Computed values

crystal  space group  theory  volume [Å³/atom]  expt.
Ca3 O1 Si1  Imma, #74  hybrid DFT (HSE06)  20.9  Ca3 O1 Si1 (Pnma): volume = 20.98 Å³/atom (diffraction)
BaAgP  P63/mmc  DFT (r2SCAN)  26.2  volume = 25.76 Å³/atom (diffraction)
F3 Pb1  Fm-3m, #225  DFT (r2SCAN)  22.8  -
Ge1 Ir3 Mn3 Si2 Zr3  Imm2, #44  DFT (PBEsol)  14.2  -
Ga1 Zn1 Zr4  P4/mcc, #124  PET-MAD-S 1.6 (machine-learned potential)  20.3  -
CeSn3S8  Pm-3m  DFT (PBEsol)  22.1  -
ordered K1.5Na1.5Bi  Cm, #8  PET-OMat-S (machine-learned potential)  38.9  -
B6 Sc2 Ti1  P6/mmm, #191  DFT (r2SCAN)  9.5  -